PBE gives MnNiP (space group #189) (+0.8% biaxial strain in the (11-20) plane) a density of states within about 0.2 eV of the Fermi level of 0.603 states/eV per atom, a spin polarisation near the Fermi level of -50.59 % and a largest spin moment on one atom of 2.638 μB. PBEsol predicts that MnCo2Ge (space group Fm-3m) (on the lattice of MnCo2Si) has a Drude plasma energy (mean over directions) of 4.797 eV and a resistivity times mean free path, ρλ (mean over directions) of 12.49 10⁻¹⁶ Ω m². r2SCAN+D3(BJ) predicts that HgMg3S2Se2 (space group Pmm2) (remark: doubtful) has a hole mass (harmonic mean over directions) of 0.606 m_e. WC gives WN (space group #186) a computed band gap of 0.0 eV. PBE gives Ag2ZnSiSe4 (space group #82) (+1% uniaxial strain along [100]) a mean electron effective mass of 0.10 electron masses. HSE06 predicts that a sheet of SnGeRhVTe6 has a largest spin moment on one atom of 2.000 μB. r2SCAN+D3(BJ)-ATM predicts that InAl2Sb3 (space group #1) (+4.5% uniaxial strain along [001]) has a hole mass (harmonic mean over directions) of 0.141 m_e, an energy relative to the unstrained cell of 14.49 meV/atom and a uniaxial stress, positive in tension of 3.378 GPa. PBE gives TaVMoSi6 (space group #3) (at 3 GPa) a volume of 14 Å³ per atom. PBEsol gives TiRu2Al (space group #123) (remark: doubtful: it includes the strain energy of another functional's geometry) a formation energy of -0.7 eV per atom. PBE gives ScTaGe4 (space group #22) (+1.6% uniaxial strain along [100]) a lattice constant a of 5.243 Å, a lattice constant b of 8.817 Å, a lattice constant c of 9.012 Å, a density of 8.233 g/cm³, a mean distance to the nearest neighbour of 2.702 Å and a shortest distance from Sc to its first shell of neighbours of 2.709 Å. PBE predicts that NdOCl (space group #67) (-1% uniaxial strain along [100]) has a longest distance from O to its first shell of neighbours of 2.334 Å and a mean transverse strain of 0.372 %. GW (G₀W₀@PBE) gives SnGeSe2 (space group #26) a computed smallest direct gap of 1.211 eV. optB88-vdW predicts that SrPbZr2O6 (space group I4mm) has a mean electron effective mass of 0.45 electron masses. PBEsol predicts that CoTe (space group P63/mmc) has a density of states within about 0.2 eV of the Fermi level of 0.763 states/eV per atom and a mean Fermi velocity of 3.742 10⁵ m/s. PBEsol gives Ga3Al2P4As (space group Cm) (+1% uniaxial strain along [001]) a lattice constant a of 12.90 Å, a lattice constant b of 3.880 Å, a lattice constant c of 9.608 Å, a density of 3.678 g/cm³, a mean distance to the nearest neighbour of 2.371 Å and a shortest distance from P to its first shell of neighbours of 2.356 Å. AM05 predicts that ZnIn2 (space group I4/mcm) has a density of states within about 0.2 eV of the Fermi level of 0.357 states/eV per atom. optB86b-vdW predicts that RbThCuS3 (space group #63) (remark: doubtful: it includes the strain energy of another functional's geometry) has a formation energy of -1.6 eV per atom. PBE predicts that TiNb (space group Pmmn) has a lattice constant a of 2.747 Å, a lattice constant b of 4.749 Å, a lattice constant c of 5.485 Å, a density of 6.534 g/cm³, a mean distance to the nearest neighbour of 2.747 Å and a shortest distance from Nb to another atom of 2.747 Å. PET-MAD-S 1.6 (machine-learned potential) gives B20 RhSn (+1% uniaxial strain along [110]) a volume of 17 Å³ per atom. Experiment gives unstrained RhSn (P213) a volume of 16.92 Å³/atom (diffraction). PBE+D3(BJ) predicts that Al2AsPO8 (space group #16) has a volume of 15 Å³ per atom. PBE gives SnAl2 (space group #71) (+1.6% biaxial strain in the (010) plane, other dimensions held) (remark: doubtful) an energy relative to the unstrained cell of 4.321 meV/atom. revPBE gives Zr2GeSiS8 (space group #47) a density of states within about 0.4 eV of the Fermi level of 0.238 states/eV per atom. PET-OMat-S (machine-learned potential) gives PtNi2Fe3 (space group #156) (remark: without LO-TO splitting) a highest zone-center phonon frequency of 258 cm⁻¹. r2SCAN gives LaAu2 (space group #191) a volume of 24 Å³ per atom.